Compound & Space group & Case & experimental value & Theory & Remark & Result \\
\hline
HfN$_2$Zr & No. 187 & -1.5% uniaxial strain along [1-100] & - & PBEsol & - & DOS within ~0.2 eV of E$_F$ 0.262 states/eV per atom; strain energy 3.883 meV per atom; tension-positive uniaxial stress -7.085 GPa \\
CrO$_2$Pt & No. 12 & -1% biaxial strain in the (010) plane & - & PBEsol & - & magnetization M 0.00 Bohr magnetons per atom \\
HfN$_2$Nb & No. 123 & - & - & PBEsol & doubtful & E$_{form}$ -1.54 eV/atom \\
tungsten dioxide & No. 194 & - & - & HSE06+D3(BJ) & - & calculated band gap 1.64 eV \\
As$_2$Cl$_2$NbSc & No. 187 & - & - & PBE+D3(BJ) & - & E$_{form}$ -0.65 eV/atom \\
O$_4$Sn$_3$Zn & No. 12 & - & - & LDA & - & conduction-band effective mass 0.52 m_e \\
Cd$_2$FeGe$_2$O$_7$ & No. 113 & - & - & PBE+U & - & E$_{form}$ -1.71 eV/atom \\
strontium zirconate & No. 221 & at 5 GPa & SrZrO3 (perovskite, Pnma) at ambient pressure: Young's modulus = 170 GPa & BLYP & - & shear modulus (VRH average) 92.36 GPa; E$_{VRH}$ 233.9 GPa; elastic stiffness coefficient c$_{11}$ 335.0 GPa; elastic stiffness coefficient c$_{12}$ 82.78 GPa; elastic stiffness coefficient c$_{44}$ 74.83 GPa \\
HfSSe & No. 156 & +1.5% biaxial strain in the (0001) plane & - & PBE+D3(BJ) & - & atomic volume 23.4 A^3/atom \\
SSeSn$_2$ & No. 38 & - & - & LDA & - & atomic volume 23.9 A^3/atom \\
cesium chloride & No. 216 & - & - & PBE+D4 & doubtful: it includes the strain energy of another functional's geometry & total energy with respect to the NaCl-type structure 117.9 meV per atom \\
AsGa$_4$PSb$_2$ & No. 160 & - & - & PBE & - & atomic volume 26.1 A^3/atom \\
Sr2ZrTiO6 & P4/mmm & at 15 GPa & - & PBE & - & volumetric strain -7.593 % \\
CdS$_4$Zn$_3$ & No. 156 & - & Cd0.25Zn0.75S (alloy, P63mc): band gap = 3.2 eV (film, optical absorption) & PBE & - & calculated band gap 1.53 eV \\
Pt$_2$SiSn & No. 31 & -1% biaxial strain in the (001) plane & - & PBEsol & - & calculated band gap 0.00 eV \\
Cd$_2$SSe$_2$Zn & No. 8 & +1% biaxial strain in the (100) plane & - & r2SCAN & - & cell parameter a 15.19 Å; cell length b 4.189 Å; c lattice constant 10.11 Å; theoretical density 5.155 g cm⁻³; average nearest-neighbor distance ⟨d$_{NN}$⟩ 2.509 Å; minimum first-shell distance around S 2.384 Å \\
NbNi4 & I4/m & - & - & MACE-MPA-0 (machine-learned potential) & - & E$_{form}$ -0.22 eV/atom \\
Al$_2$GaN$_3$ & No. 156 & +0.75% biaxial strain in the (10-10) plane & Al2GaN3 (alloy, P63mc): band gap = 4.87 eV (film, optical transmittance and reflectance) & GW (G0W0 from PBE) & - & calculated direct gap E$_g$,dir 4.269 eV \\
ClLi$_4$N & No. 187 & - & - & rev-vdW-DF2 & - & atomic volume 12.6 A^3/atom \\
Co$_7$Fe & No. 123 & - & - & LDA & - & DOS within ~0.2 eV of E$_F$ 1.253 states/eV per atom; DOS spin polarization near E$_F$ -49.22 %; maximum local spin moment 2.447 Bohr magnetons \\
AuCu3-type Bi$_3$La & - & - & - & PBE & - & bulk modulus B$_0$ 52 GPa \\
β-Ga2O3 & C2/m & +2% uniaxial strain along [010] & unstrained Ga2O3 (β, monoclinic, C2/m): smallest direct gap = 4.76 eV & PBEsol & - & calculated direct gap E$_g$,dir 1.866 eV \\
MoSi$_6$W$_2$ & No. 21 & -1.5% uniaxial strain along [001] & - & MACE-MPA-0 (machine-learned potential) & - & frequency of the lowest Γ-point optical mode (negative values denote imaginary frequencies) 126.9 1/cm \\
Sb$_4$SeTe$_5$ & No. 8 & - & - & PET-MAD-S 1.6+D3(BJ) (machine-learned potential) & - & E$_{form}$ -0.13 eV/atom \\